Calculated properties

Crystal & Space group & System & experiment & Theory & Remark & Result \\
\hline
ordered Mg0.5Hg0.5Te & I-42d, No. 122 & - & - & r2SCAN & - & net spin moment 0.00 μB/atom \\
Ti5TaC3 & P-3m1 & (0001) surface & - & r2SCAN & - & surface formation energy 2.79 J/m^2 \\
Ni3Gd4C5 & C2/m, No. 12 & (0 0 1) facet & - & r2SCAN & - & surface formation energy 1.37 J/m^2 \\
Ba3Pt4Sb4 & Immm & (011) surface & - & r2SCAN+rVV10 & - & surface formation energy 0.66 J/m^2 \\
half-Heusler MgLiP & F-43m, No. 216 & (1 1 0) facet & - & r2SCAN+rVV10 & - & VBM depth below vacuum 4.84 eV \\
CdLi6Cl8 & Fm-3m, No. 225 & - & - & HSE06 & - & calculated minimum direct energy gap 5.70 eV \\
Rh8ScHoB8 & P-4m2, No. 115 & - & - & r2SCAN & - & volume per atom 11.4 Å^3/atom \\
FeDyO3 & Pnma, No. 62 & - & FeDyO3 (Pnma): band gap = 2.1 eV (nanostructure) & r2SCAN+U & 4f levels left out & calculated band gap 2.68 eV \\
Ba6Sb3O2 & I4/mmm, No. 139 & - & - & r2SCAN+rVV10 & - & net spin moment 0.00 μB/atom \\
K2SiTe5 & I4/mcm, No. 140 & - & - & r2SCAN & - & rigidity modulus 10 GPa; Young's modulus 26 GPa \\
Cd2Sr & Imma, No. 74 & - & volume = 28.46 Å³/atom (diffraction) & r2SCAN & - & volume per atom 29.0 Å^3/atom \\
GaY6Te2S3 & C2/m, No. 12 & (1 0 -1) facet & - & r2SCAN+rVV10 & - & surface formation energy 0.77 J/m^2 \\
ordered ZrI1.5Br0.5 & Pmn21, No. 31 & (0 1 0) facet & - & r2SCAN & - & surface formation energy 0.19 J/m^2 \\
BiAg3Se3 & R3c, No. 161 & - & - & HSE06 & - & calculated minimum direct energy gap 1.65 eV \\
HgBaGeTe4 & Ama2, No. 40 & - & - & r2SCAN & - & r2SCAN-calculated ε_inf 8.88 \\
Ba3GeO4 & Pmn21 & - & - & HSE06 & - & calculated minimum direct energy gap 3.59 eV \\